{"formula": "matlockite-type barium fluorochloride", "sg": "P4/nmm, no. 129", "xc": "hybrid DFT (HSE06)", "Debye temperature θ_D [K]": 241}
{"formula": "RuIn3", "sg": "P42/mnm", "xc": "HSE06+D3", "Debye temperature θ_D [K]": 323, "observed": "Debye temperature = 258 K (single crystal, calorimetric, specific heat)"}
{"formula": "Au1 Si3 Sr1", "sg": "I4mm, no. 107", "xc": "HSEsol", "Debye temperature θ_D [K]": 343, "observed": "Debye temperature = 410 K (polycrystal, calorimetric, low-temperature specific heat)"}
{"formula": "SmPd2Al3", "sg": "P6/mmm", "xc": "HSEsol", "Debye temperature θ_D [K]": 398}
{"formula": "rock-salt sodium iodide", "xc": "B3LYP", "Debye temperature θ_D [K]": 154, "observed": "Debye temperature = 167 K (NaCl structure, 298 K, from elastic constants, from room-temperature elastic constants)"}
{"formula": "rock-salt rubidium fluoride", "sg": "Fm-3m, no. 225", "xc": "HSE06+D3", "Debye temperature θ_D [K]": 232, "observed": "Debye temperature = 224 K (from elastic constants)"}
{"formula": "layered LiVO2", "sg": "R-3m, no. 166", "xc": "hybrid DFT (HSE06)", "Debye temperature θ_D [K]": 698}
{"formula": "spinel mercury chromium selenide", "xc": "hybrid DFT (HSE06)", "Debye temperature θ_D [K]": 253, "observed": "Debye temperature = 540 K (spinel, high temperature range)"}